Task: estimate the DFT-HSE06 result for tetragonal SnPtBa6O2 [P4/mmm].
Answer: calculated band gap 0.00 eV

Task: estimate the rVV10 result for hexagonal YGePI2 [P-6m2] (at a pressure of 6 GPa) (remark: doubtful: the gap is so narrow that the bands may be crossed or inverted).
Answer: calculated band gap 0.10 eV

Task: estimate the DFT-PBE result for FeNiB2 [Amm2] (+1.2% uniaxial strain along [010]).
Answer: calculated band gap 0.00 eV

Task: estimate the DFT-PBEsol result for hexagonal Hg3PAs [P-6m2] (at the lattice parameters of Cd3PAs).
Answer: calculated band gap 0.00 eV

Q: What does HSE06@PBE give for monoclinic SiO2 [C2] (biaxially strained by +0.75% in the (001) plane)?
A: The calculated band gap is 7.42 eV.
As measured, unstrained SiO2 (quartz, P3121) has a band gap of 9.0 eV (approximate).

Q: What does DFT-HSE06 give for KLaZrTiO6 [P2/m] (at 6 GPa)?
A: The calculated band gap is 3.64 eV.

Q: What does HSE03 give for Bi3SbTe6 [R3m] (-0.5% biaxial strain in the (0001) plane)?
A: The calculated band gap is 0.59 eV.

Q: What does DFT-PBE give for monoclinic SnSi7C8 [Pm] (+1.5% biaxial strain parallel to (001), zero out-of-plane strain)?
A: The calculated band gap is 1.63 eV.

Task: estimate the DFT (LDA) result for cubic GaMo4Se8 [F-43m] (biaxially strained by +0.8% in the (001) plane).
Answer: calculated band gap 0.00 eV

Task: estimate the mBJ+SOC result for zinc-blende SnS.
Answer: calculated band gap 0.62 eV
When SnS (orthorhombic (GeS-type, Pnma)) is measured, the band gap is 1.16 eV (single crystal, 20 K, x-polarised optical absorption).

Task: estimate the PBE+D3(BJ) result for MoSSe [Cm] (-1.2% biaxial strain in the (100) plane).
Answer: calculated band gap 0.77 eV
In experiments on MoSSe (P3m1), the optical gap is 1.78 eV (film, 1 layer, 0 K, photoluminescence of the neutral exciton).

Q: What does rev-vdW-DF2 give for trigonal Si3H [P-3m1] (biaxially strained by -2% in the (0001) plane)?
A: The calculated band gap is 0.85 eV.